Calculated properties

Q: What does DFT-PBE give for TiCrSe2 (P-3m1, No. 164) (at the lattice parameters of TiCrS2) (remark: doubtful)?
A: The avg. NN distance r_NN is 2.466 Å and the ⟨d_NN⟩ (Se site, 6-fold coordination) is 2.483 Å.

Q: What does DFT (LDA) give for Hf3ZrSe8 (I-42m)?
A: The m_e* is 0.16 m₀.

Task: estimate the DFT-PBE result for In2Se (I4/mmm) (on the lattice of Ag2Se) (remark: doubtful).
Answer: DOS within ~0.2 eV of E_F 0.398 states/eV per atom and mean carrier speed at the Fermi energy 6.281 10⁵ m/s

Task: estimate the MEAM (force field) result for Fe9Co5Ni2 (P4/mmm, No. 123).
Answer: polycrystalline shear modulus in the Voigt-Reuss-Hill approximation 67.05 GPa, Young's modulus (Voigt–Reuss–Hill average) 181.2 GPa, elastic stiffness constant C11 230.4 GPa, elastic stiffness constant C12 188.6 GPa, elastic stiffness constant C13 191.0 GPa and elastic stiffness constant C33 228.9 GPa

Q: What does DFT-PBE give for TaW2Ti (Pmmm) (on the lattice of TaW2Mo)?
A: The DOS within ~0.2 eV of E_F is 1.230 states/eV per atom and the mean carrier speed at the Fermi energy is 4.439 10⁵ m/s.

Task: estimate the PET-OMat-S (machine-learned potential) result for KCrAs2O7 (C2, No. 5).
Answer: average volume per atom 18.6 A^3/atom

Q: What does rSCAN give for cubic TiC?
A: The average volume per atom is 10.1 A^3/atom.
In experiments on TiC (Fm-3m), the volume is 10.13 Å³/atom (diffraction).

Q: What does DFT-PBEsol give for Zr3Si3N8 (P-6, No. 174) (at the lattice parameters of Ge3Si3N8)?
A: The avg. NN distance r_NN is 1.777 Å and the ⟨d_NN⟩ (Zr site, 4-fold coordination) is 2.024 Å.

Task: estimate the HSE06@PBE result for ordered Sn0.5Si0.5O2 (P-6m2, No. 187).
Answer: calculated band-gap energy 4.76 eV

Q: What does DFT (LDA) give for a sheet of ordered Bi2S1.5Te1.5 (uniaxial strain of +1% in the sheet plane, transverse to the shortest primitive vector)?
A: The hole conductivity effective mass (directional harmonic mean) is 0.691 m₀.

Task: estimate the rVV10 result for ZnGe2HfO5 (P3m1, No. 156) (remark: doubtful: the gap is so narrow that the bands may be inverted).
Answer: m_e* 0.60 m₀

Task: estimate the DFT (LDA) result for L12 Ni3Fe (Pm-3m, No. 221) (biaxially strained by +1% in the (001) plane).
Answer: net spin moment 1.15 μB per atom
When unstrained Fe0.25Ni0.75 (Pm-3m) is measured, the saturation moment per atom is 1.22 μB (single crystal, 300 K, atomically ordered, volume magnetization).

Task: estimate the DFT-r2SCAN result for ordered Sn0.25Ge0.25Si0.5O2 (C2, No. 5) (biaxially strained by +3% in the (001) plane).
Answer: calculated band-gap energy 4.15 eV

Task: estimate the HSEsol result for In2NAs (P-4m2).
Answer: calculated band-gap energy 0.00 eV

Task: estimate the PBE+D3 result for MgCl2 (P42/mnm) (-2% biaxial strain in the (001) plane).
Answer: m_e* 0.35 m₀

Task: estimate the DFT-PBE result for ZrW4C5 (P-6m2, No. 187).
Answer: DOS within ~0.2 eV of E_F 0.346 states/eV per atom

Task: estimate the GW (G0W0@PBEsol) result for ordered Ge0.5Si0.5O2 (Cmmm, No. 65) (biaxially strained by -0.5% in the (100) plane).
Answer: calculated smallest direct gap 5.251 eV

Q: What does rev-vdW-DF2 give for Pb2BiTaO6 (Pmm2, No. 25)?
A: The average volume per atom is 17.0 A^3/atom.

Q: What does DFT-PBEsol give for HfCr2N3 (I4/mmm, No. 139)?
A: The formation energy from the elements is -0.99 eV per atom.

Q: What does DFT-PBEsol give for ScTaCd2As2 (F222, No. 22)?
A: The formation energy from the elements is -0.13 eV per atom.

Q: What does DFT-r2SCAN give for a sheet of MgAl2H8 (+1% equibiaxial in-plane strain)?
A: The energy relative to the unstrained structure is 0.230 meV/atom and the average in-plane stress (tensile positive) is 0.306 N/m.

Q: What does rigid-ion Morse (force field) give for ordered BaZr0.5Ti0.5O3 (P4/mmm, No. 123) (biaxially strained by -1% in the (100) plane)?
A: The energy relative to the unstrained structure is 3.069 meV/atom and the average in-plane stress (tensile positive) is -3.626 GPa.

Q: What does DFT-r2SCAN give for GeSe2 (Fdd2)?
A: The calculated band-gap energy is 1.65 eV.
When GeSe2 (amorphous) is measured, the optical gap is 2.2 eV (optical absorption).

Q: What does HSE06@PBE give for Sr2InTaO6 (Fm-3m, No. 225)?
A: The calculated smallest direct gap is 5.717 eV.
In the lab, Sr2InTaO6 (P21/c) shows a band gap of 3.84 eV (powder, diffuse reflectance).